Crystal & Space group & System & Theory & Remark & Result & lab value \\
\hline
FePtNi & I4mm, #107 & ε$_{biax}$ = +2.4% in the (110) plane, all other strains zero & LDA & - & D(E) averaged from about 0.2 eV below to about 0.2 eV above E$_{F}$ 0.896 states/eV per atom; mean Fermi velocity ⟨v$_{F}$⟩ 3.677 10⁵ m/s; spin polarization around the Fermi energy -40.12 %; largest local magnetic moment (spin contribution) 2.675 Bohr magnetons; E$_{strained}$ − E$_{unstrained}$ 21.47 meV per atom; average in-plane stress (σ$_{xx}$ + σ$_{yy}$)/2 (tensile > 0) 11.38 GPa & - \\
ordered SnS$_{0.5}$Se$_{0.5}$Te & P3m1, #156 & ε$_{biax}$ = +2% in the (0001) plane, all other strains zero & rVV10 & doubtful: it relaxed to a cell whose proportions differ from the given one's by over 8% & min. optical phonon freq. at Γ (imag. as negative) 15.57 1/cm & - \\
Mo$_{4}$N$_{3}$ & R-3m, #166 & - & rev-vdW-DF2 & - & D(E) averaged from about 0.2 eV below to about 0.2 eV above E$_{F}$ 0.615 states/eV per atom & - \\
CaIrGaZn & R3m, #160 & - & PBEsol & - & D(E) averaged from about 0.2 eV below to about 0.2 eV above E$_{F}$ 0.552 states/eV per atom; mean Fermi velocity ⟨v$_{F}$⟩ 4.736 10⁵ m/s; Hill shear modulus 24.40 GPa; aggregate Young's modulus Y (VRH) 65.72 GPa; C$_{11}$ 138.0 GPa; C$_{12}$ 86.92 GPa & - \\
ordered Ba$_{0.25}$Sr$_{0.75}$S & P4/mmm, #123 & at p = 2 GPa & r²SCAN0 & - & theoretical bandgap energy 4.1 eV & - \\
Mg$_{2}$Zn$_{3}$Al & R-3m, #166 & - & N12 & - & D(E) averaged from about 0.2 eV below to about 0.2 eV above E$_{F}$ 0.321 states/eV per atom & - \\
NbAuIn$_{2}$ & P4/mmm, #123 & - & PBEsol & - & θ$_{D}$ from elastic constants 269.6 K & - \\
Ru$_{3}$RhSn$_{8}$ & P422, #89 & - & PBEsol & without LO-TO splitting & highest phonon wavenumber at q = 0 (without LO–TO splitting) 236 1/cm & - \\
Na$_{2}$TeO$_{4}$ & I4/mmm, #139 & - & r2SCAN & - & E$_{f}$ -1.5 eV atom⁻¹ & Na2TeO4 (phase not stated): formation enthalpy -1270.7 kJ/mol, or -1.8814 eV/atom (298 K) \\
AlVO$_{4}$ & Cmcm, #63 & - & LDA & - & direction-averaged hole mass m$_{h}$ (harmonic mean) 1.872 m_e & - \\
Ag$_{2}$CdSe$_{4}$ & I4$_{1}$/a, #88 & - & PBEsol & doubtful: the cell's symmetry or starting geometry may have kept it from a lower structure & D(E) averaged from about 0.4 eV below to about 0.4 eV above E$_{F}$ 0.360 states/eV per atom & - \\
NaYAs$_{2}$O$_{7}$ & C2, #5 & under uniaxial strain of +1% in the [100] direction & r2SCAN & - & min. optical phonon freq. at Γ (imag. as negative) -25.23 1/cm; mean high-frequency relative permittivity 2.892; zero-frequency electronic refractive index (directional average) 1.701 & - \\
Ni2CuAl3 & P-3m1 & - & PBEsol & - & volume per atom 12 Å3/atom & - \\
PdAg$_{7}$ & Fm-3m, #225 & at the lattice parameters of PdZn$_{7}$ & r2SCAN & - & electron-phonon interaction constant lambda 0.060; electronic mean free path at T = 300 K 103.4 nm & - \\
Ag3Si & Cmmm & - & BEEF-vdW & - & θ$_{D}$ from elastic constants 194.3 K & - \\
Li2InAlSeS3 & P1 & +1.6% biaxial strain in the (001) plane, other dimensions held & HSE06 & without LO-TO splitting & highest phonon wavenumber at q = 0 (without LO–TO splitting) 423 1/cm & - \\
Cs$_{2}$Ga$_{2}$BiAsO & Cm, #8 & - & PBEsol & - & E$_{f}$ -0.7 eV atom⁻¹ & - \\
LaLuO$_{3}$ & Pnma, #62 & under uniaxial strain of -2% in the [100] direction & PET-OMat-S (machine-learned potential) & - & volume per atom 15 Å3/atom & - \\
Ta2CoAl3 & R-3m & at 2.5 GPa & PBEsol & - & basal-plane ρ$_{e}$-ph at 300 K 37.60 μΩ·cm; phonon-limited electrical resistivity ρ$_{c}$ at 300 K 30.60 μΩ·cm; electron-phonon interaction constant lambda 0.369; electronic mean free path at T = 300 K 3.960 nm & - \\
Ni5SnSb & P4/mmm & on the lattice of Pt5SnSb & PBEsol & - & D(E) averaged from about 0.2 eV below to about 0.2 eV above E$_{F}$ 0.759 states/eV per atom & - \\
La$_{2}$ScInO$_{6}$ & R-3, #148 & at the lattice parameters of La$_{2}$AlInO$_{6}$ & CAM-B3LYP & - & theoretical bandgap energy 9.4 eV & - \\
ordered Sn$_{0.5}$Ge$_{0.25}$Si$_{0.25}$ & Pmm2, #25 & uniaxially strained by -2.25% along [010], zero transverse strain & PBEsol & - & D(E) averaged from about 0.2 eV below to about 0.2 eV above E$_{F}$ 0.072 states/eV per atom; E$_{strained}$ − E$_{unstrained}$ 4.782 meV per atom; σ$_{uniaxial}$ (tensile > 0) -2.443 GPa & - \\
C54 TiGe$_{2}$ & - & - & PBEsol & - & electron-phonon interaction constant lambda 0.267; electronic mean free path at T = 300 K 11.68 nm & - \\
MgCN$_{2}$ & R-3m, #166 & at p = 8 GPa & PBEsol & without LO-TO splitting & highest phonon wavenumber at q = 0 (without LO–TO splitting) 2205 1/cm & - \\
Ba$_{2}$PtCu & R3m, #160 & - & HSE06 & doubtful: it includes the strain energy of another functional's geometry & E$_{f}$ -0.5 eV atom⁻¹ & - \\
Fe$_{3}$Al$_{2}$Pb & P-6m2, #187 & - & HSE06 & - & E$_{f}$ 0.1 eV atom⁻¹ & - \\
Sc$_{4}$As$_{3}$Se & Pm-3m, #221 & - & SevenNet-l3i5 (machine-learned potential) & - & bulk modulus B$_{0}$ 84 GPa & - \\
CoRu$_{7}$ & Fm-3m, #225 & - & PET-OMat-S (machine-learned potential) & - & bulk modulus B$_{0}$ 282 GPa & - \\
V$_{5}$Fe & Cmmm, #65 & - & LDA & - & D(E) averaged from about 0.2 eV below to about 0.2 eV above E$_{F}$ 0.962 states/eV per atom & - \\
Cu2MnSiS3Te & Cm & - & PBEsol+DMFT & not the ground state & largest local d moment surviving at long times in the paramagnet 4.775 Bohr magnetons; largest equal-time local magnetic moment of any d shell 4.799 Bohr magnetons & - \\
NaCl-type SnSb & - & - & TM & - & D(E) averaged from about 0.2 eV below to about 0.2 eV above E$_{F}$ 0.410 states/eV per atom; mean Fermi velocity ⟨v$_{F}$⟩ 13.95 10⁵ m/s & - \\
β-Si3N4 & P63/m & -0.75% uniaxial strain along [11-20] & MACE-MPA-0 (machine-learned potential) & - & volume per atom 11 Å3/atom & unstrained Si3N4 (P63/m): volume 10.39 Å³/atom (150 K, diffraction) \\